trigonal InGa2Al3As6 (P3m1), biaxially strained by +4.5% in the (0001) plane, cell otherwise fixed by HSE -> computed band gap 0.92 eV
ScGaAlN3 (Imm2), at 7.5 GPa by HSE -> computed band gap 2.98 eV
delafossite PdCoO2 (R-3m), +1.6% biaxial strain in the (10-10) plane by r²SCAN -> computed band gap 0.00 eV; vs experiment: unstrained PdCoO2 (delafossite, R-3m): band gap 0 eV (metallic, no gap)
tetragonal Cu3AsTe4 (I-42m), -2% uniaxial strain parallel to [100] by HSE -> computed band gap 0.00 eV
tetragonal Ag4S3 (I4_1/amd) by r2SCAN+D3(BJ) -> computed band gap 0.00 eV
orthorhombic ordered Mg0.4Zn0.2Cd0.4S (Imm2) by GGA-PBEsol -> computed band gap 1.86 eV
triclinic In2Si2S3O3 (P1), +1% uniaxial strain parallel to [001] by r²SCAN -> computed band gap 2.04 eV
ZrP2O6F2 (P-3m1) by HSE06+D3 -> computed band gap 6.09 eV
alpha-B (R-3m), -1.2% biaxial strain in the (0001) plane by HISS -> computed band gap 2.02 eV; vs experiment: unstrained B (β-B, R-3m): band gap 1.5 eV
rhombohedral ZnGa (R-3m) by vdW-DF3-opt2 -> computed band gap 0.00 eV
W2Mo2S7Se (P3m1), +1.5% biaxial strain in the (0001) plane, other dimensions held by SCAN0 -> computed band gap 1.70 eV
orthorhombic ordered In0.5Al0.5P0.5As0.5 (Pmm2), biaxially strained by +3% in the (001) plane, cell otherwise fixed by HSE -> computed band gap 1.53 eV
tetragonal AlSc3Ru2 (P4/mmm) by vdW-DF2 -> computed band gap 0.00 eV
monoclinic KSePS (Cc) by HSE -> computed band gap 2.48 eV
monoclinic BaSb2O6 (C2/m) by GW (G0W0 from PBEsol) -> computed band gap 3.94 eV
hexagonal InFeO3, at 6 gigapascals by PBEsol+DMFT (remark: not the ground state) -> computed band gap 2.85 eV